| Crystal | Space group | Theory | Result | expt. |
|---|---|---|---|---|
| cadmium selenide (CdSe) | P63/mmc | DFT (PBEsol) | shear modulus (Hill average) 13.26 GPa; Young's modulus (Hill average) 37.44 GPa; energy relative to the wurtzite structure 121.3 meV/atom; Poisson's ratio (Hill average) 0.412; longitudinal speed of sound in a polycrystal 3.558 km/s; transverse speed of sound in a polycrystal 1.377 km/s | CdSe (P63mc): shear modulus = 15 GPa (polycrystal, 298 K), Young's modulus = 42 GPa, Poisson's ratio = 0.38 (polycrystal, 295 K, from pulse-echo speeds of sound), longitudinal speed of sound = 3.63 km/s, transverse speed of sound = 1.54 km/s (300 K) |
| TiSnC2 | P-4m2 | PET-MAD-S 1.6 (machine-learned potential) | shear modulus (Hill average) 59.81 GPa; Young's modulus (Hill average) 158.0 GPa; elastic constant C11 263.7 GPa; elastic constant C12 64.56 GPa; elastic constant C13 120.2 GPa; elastic constant C33 188.9 GPa | - |